First-principles data

At the r²SCAN level, FeTeSe (P2₁3, #198) (no spin) shows a cell volume per atom of 18.3 Å³/atom. At the PBE level, LiFeSiO₄ (Pc, #7) shows an E_f of -2.10 eV atom⁻¹. At the r2SCAN+rVV10 level, CoRh₂Se₄ (cobalt rhodium selenide) (C2/m, #12) shows a max. atomic moment of 2.16 Bohr magnetons, a Js of 0.00 T, an unsigned degree of spin polarisation at EF of 0.0 % and an energy by which FM order is favored over the best competing order of -92 meV per magnetic atom. At the HSE06 level, rhombohedral Al4C3 (R-3m) shows a calculated bandgap of 2.16 eV. Experiment gives it a band gap of 2.3 eV (single crystal, optical absorption). According to r2SCAN+U, Li₂Mn₂(PO₄)₃ (P2₁/c, #14) has a cell volume per atom of 11.0 Å³/atom. According to r2SCAN+rVV10, TlAlSi₂Te₆ (P1, #1) has an E_f of -0.26 eV atom⁻¹. According to r2SCAN+rVV10, CuHgInI6 (C2) has a cell volume per atom of 44.9 Å³/atom. According to HSE06, Li₄HfO₃F₂ (Immm, #71) has a calculated bandgap of 6.00 eV. According to HSE06, K₃CaMgSbO₆ (C2, #5) has a calculated bandgap of 4.73 eV. At the r²SCAN level, LiPt₂Si (lithium platinum silicide) (I4/mmm, #139) (no spin) shows a calculated bandgap of 0.00 eV. According to r²SCAN, Ti₄VOs₂Cu intermetallic (P4/mmm, #123) has a bulk modulus B0 of 189 GPa. According to r²SCAN, Cs₃Ag₃P₂ (cesium silver phosphide) (P6₃/mmc, #194) has a magnetic moment per atom of 0.00 Bohr magnetons per atom. According to r²SCAN, NbMo₃ intermetallic (Immm, #71) has a calculated bandgap of 0.00 eV. According to HSE06, SrB₂O₄ (C2/c, #15) has a calculated bandgap of 6.95 eV. According to r²SCAN, Cr₂WMoO₈ (chromium tungsten molybdenum oxide) (P2, #3) has a cell volume per atom of 10.5 Å³/atom. At the PBE level, Cs4PtCrSe4 (P21) shows a max. atomic moment of 3.38 Bohr magnetons, a Js of 0.00 T and an energy by which FM order is favored over the best competing order of -9 meV per magnetic atom.